GGA-PBEsol run on V2MoTaGeSi (Pm), on the lattice of ZrTaV2GeSi finished: DOS near EF (about ±0.4 eV) = 0.716 states/eV per atom
AM05 run on RhMn4La2B4 (Fmmm) finished: DOS near EF (about ±0.4 eV) = 0.717 states/eV per atom, spin polarization ratio near the Fermi energy = -19.36 %, largest atomic spin magnetic moment = 1.927 μ_B
MGGAC run on Si3NbO8 (Cmmm) finished: DOS near EF (about ±0.4 eV) = 0.113 states/eV per atom
HSE06 hybrid DFT run on Ga5Mn2 (P4/mbm), -4.5% biaxial strain in the (001) plane finished: DOS near EF (about ±0.4 eV) = 0.297 states/eV per atom, spin polarization ratio near the Fermi energy = -14.52 %, largest atomic spin magnetic moment = 3.447 μ_B; vs expt.: unstrained Ga5Mn2 (P4/mbm): ordered moment = 1.777 μB (for Mn, neutron diffraction)
mBEEF run on In2Pt12ZrHf (I4/mmm), +3% biaxial strain in the (110) plane finished: DOS near EF (about ±0.4 eV) = 0.487 states/eV per atom
r2SCAN meta-GGA run on zircon-type CrLuO4, spins alternating (001) planes finished: DOS near EF (about ±0.4 eV) = 0.361 states/eV per atom, largest atomic spin magnetic moment = 0.973 μ_B, E − E(FM start) = 34.14 meV per Cr atom
optB88-vdW run on MoCu6O8 (Pm-3), -3.6% uniaxial strain along [110] finished: DOS near EF (about ±0.4 eV) = 0.723 states/eV per atom
TPSS run on Ta2IrAl3 (P63/mmc), at 8 GPa finished: DOS near EF (about ±0.4 eV) = 0.502 states/eV per atom
r2SCAN+SOC run on BiLa4S7 (P-4m2), at 1 GPa finished: DOS near EF (about ±0.4 eV) = 0.219 states/eV per atom
HSE06 hybrid DFT run on Pt2Nb2S6TeSe (Cm) finished: DOS near EF (about ±0.4 eV) = 0.257 states/eV per atom
r2SCAN+D3(BJ) run on C10H6As4O4 (Fmmm), +1.2% biaxial strain in the (001) plane finished: DOS near EF (about ±0.4 eV) = 0.052 states/eV per atom
r2SCAN meta-GGA run on CrPt9Ag2 (P4/mmm), spins alternating (110) planes finished: DOS near EF (about ±0.4 eV) = 0.911 states/eV per atom, largest atomic spin magnetic moment = 3.191 μ_B
HSE06 hybrid DFT run on CuNb4Te8 (F-43m), on the lattice of V4CuTe8 finished: DOS near EF (about ±0.4 eV) = 0.643 states/eV per atom
HSE06 hybrid DFT run on BaGe6 (Cmcm) finished: DOS near EF (about ±0.4 eV) = 0.222 states/eV per atom
r2SCAN meta-GGA run on Zr4CoN5 (I4/m), spins alternating (110) planes finished: DOS near EF (about ±0.4 eV) = 0.276 states/eV per atom, largest atomic spin magnetic moment = 2.080 μ_B, energy relative to the ferromagnetically initialized state = 30.31 meV per Co atom
TASK run on Fe6ZrP4 (P-6m2) finished: DOS near EF (about ±0.4 eV) = 0.580 states/eV per atom
r2SCAN meta-GGA run on IrMg3O6 (R-3), -2% biaxial strain in the (0001) plane finished: DOS near EF (about ±0.4 eV) = 0.619 states/eV per atom, ΔE vs. the undeformed cell = 6.996 meV per atom, ⟨σ∥⟩ (tension positive) = -5.072 GPa
r2SCAN meta-GGA run on Al9NiRu2Ti4 (P4mm) finished: DOS near EF (about ±0.4 eV) = 0.642 states/eV per atom, G_Hill = 72.05 GPa, E_VRH = 184.8 GPa, elastic tensor component C11 = 214.5 GPa, elastic tensor component C12 = 96.21 GPa, elastic tensor component C13 = 114.9 GPa
r2SCAN+D3(BJ) run on TaSe5 (Cmcm), +1% biaxial strain in the (100) plane finished: DOS near EF (about ±0.4 eV) = 0.327 states/eV per atom, ΔE vs. the undeformed cell = 1.000 meV per atom, ⟨σ∥⟩ (tension positive) = 0.614 GPa
rMS-RPBEl run on Ti4EuBa3O10 (I4/mmm) finished: DOS near EF (about ±0.4 eV) = 0.543 states/eV per atom, spin polarization ratio near the Fermi energy = 51.42 %, largest atomic spin magnetic moment = 6.573 μ_B
r2SCAN+D3(BJ) run on Pt4S5Te3 (Pm), +4.5% shear strain between [100] and [010] finished: DOS near EF (about ±0.4 eV) = 0.241 states/eV per atom, ΔE vs. the undeformed cell = 8.316 meV per atom, stress in shear = 2.816 GPa
HSE06 hybrid DFT run on NiRuAuSi3 (Pm) finished: DOS near EF (about ±0.4 eV) = 0.236 states/eV per atom
GAM run on Sc2Pr2PbO7 (I4/mmm) finished: DOS near EF (about ±0.4 eV) = 0.997 states/eV per atom, spin polarization ratio near the Fermi energy = 100 %, largest atomic spin magnetic moment = 1.987 μ_B
HSE06 hybrid DFT run on NbNi2Al8 (Immm), +1.5% biaxial strain in the (100) plane finished: DOS near EF (about ±0.4 eV) = 0.240 states/eV per atom, ΔE vs. the undeformed cell = 4.082 meV per atom, ⟨σ∥⟩ (tension positive) = 2.917 GPa
r2SCAN meta-GGA run on SnFe2Sr3O9 (P-3m1) finished: DOS near EF (about ±0.4 eV) = 0.088 states/eV per atom, spin polarization ratio near the Fermi energy = 75.45 %, largest atomic spin magnetic moment = 3.413 μ_B
r2SCAN meta-GGA run on AgCu3O4 (Fmmm) (remark: doubtful: the average over energy may be far from the value at the Fermi level itself, and can even change the other way) finished: DOS near EF (about ±0.4 eV) = 0.498 states/eV per atom
r2SCAN meta-GGA run on Co4ZrHf (P-3m1) finished: DOS near EF (about ±0.4 eV) = 1.070 states/eV per atom, spin polarization ratio near the Fermi energy = -38.48 %, largest atomic spin magnetic moment = 1.568 μ_B
HSE06 hybrid DFT run on Pt13Pd2 (P-1) finished: DOS near EF (about ±0.4 eV) = 1.224 states/eV per atom
r2SCAN meta-GGA run on orthorhombic CV2, -2% uniaxial strain along [100] finished: DOS near EF (about ±0.4 eV) = 0.563 states/eV per atom, ΔE vs. the undeformed cell = 4.685 meV per atom, uniaxial stress (+ tensile, − compressive) = -7.259 GPa
HSEsol run on MnYC2 (Cmcm), spins up-down-up-down finished: DOS near EF (about ±0.4 eV) = 0.194 states/eV per atom, largest atomic spin magnetic moment = 2.348 μ_B
MS0 run on Al5NiRu5Nb (I-4m2) finished: DOS near EF (about ±0.4 eV) = 0.408 states/eV per atom
r2SCAN meta-GGA run on Pt9MnZr2 (P4/mmm) finished: DOS near EF (about ±0.4 eV) = 0.511 states/eV per atom, spin polarization ratio near the Fermi energy = 10.98 %, G_Hill = 96.76 GPa, E_VRH = 255.2 GPa, elastic tensor component C11 = 328.7 GPa, elastic tensor component C12 = 183.5 GPa